Calculated properties

1. AsTe2 [C2/m, no. 12], +4.5% shear, axes [001] and [010]: DFT-PBEsol (remark: without LO-TO splitting) highest zone-center phonon frequency 192 cm-1
2. MgSnBr6 [R-3, no. 148]: DFT-r2SCAN (remark: without LO-TO splitting) highest zone-center phonon frequency 221 cm-1
3. Ba3Lu2S6 [I4/mmm, no. 139]: DFT-r2SCAN (remark: without LO-TO splitting) highest zone-center phonon frequency 360 cm-1
4. Zr2PtPdSi2 [P-6m2, no. 187]: DFT-r2SCAN (remark: doubtful: it relaxed to a cell whose proportions differ from the given one's by over 8%; without LO-TO splitting) highest zone-center phonon frequency 387 cm-1
5. Cs2RbRhCl6 [Fm-3m, no. 225], +3% shear, axes [110] and [001]: DFT-r2SCAN (remark: without LO-TO splitting) highest zone-center phonon frequency 323 cm-1
6. Ti3VCN [Imm2, no. 44]: DFT-r2SCAN (remark: without LO-TO splitting) highest zone-center phonon frequency 707 cm-1
7. LaTiBiO6 [P312, no. 149]: DFT-r2SCAN (remark: without LO-TO splitting) highest zone-center phonon frequency 643 cm-1
8. 3C-SiC [F-43m]: DFT-PBEsol (remark: without LO-TO splitting) highest zone-center phonon frequency 786 cm-1; vs observed: highest zone-centre phonon = 797.5 cm⁻¹ (3C (zinc blende), 292 K, FTIR reflectance)
9. ordered Hf0.5Zr0.25Ti0.25N [Pmm2, no. 25]: SevenNet-0 (machine-learned potential) (remark: without LO-TO splitting) highest zone-center phonon frequency 531 cm-1
10. CsCl-type KH [Pm-3m], +2.4% biaxial strain in the (001) plane: PET-OMat-S+D3(BJ) (machine-learned potential) (remark: without LO-TO splitting) highest zone-center phonon frequency 406 cm-1
11. Sc2PO [R-3m, no. 166]: DFT-PBEsol (remark: without LO-TO splitting) highest zone-center phonon frequency 419 cm-1
12. PbTi2O5 [Pmmn, no. 59], P = 1.5 GPa: DFT-r2SCAN (remark: without LO-TO splitting) highest zone-center phonon frequency 861 cm-1
13. BaRuCuGe2 [I-4m2]: DFT-PBEsol (remark: without LO-TO splitting) highest zone-center phonon frequency 261 cm-1
14. LaPtIn3 [I4mm, no. 107], biaxially strained by -1% in the (001) plane: DFT-PBEsol (remark: without LO-TO splitting) highest zone-center phonon frequency 193 cm-1
15. TeP2O6F2 [P-3, no. 147], biaxially strained by +0.5% in the (0001) plane: HSE06+D3 (remark: without LO-TO splitting) highest zone-center phonon frequency 1089 cm-1
16. KHCl2 [R-3m, no. 166]: DFT-r2SCAN (remark: without LO-TO splitting) highest zone-center phonon frequency 811 cm-1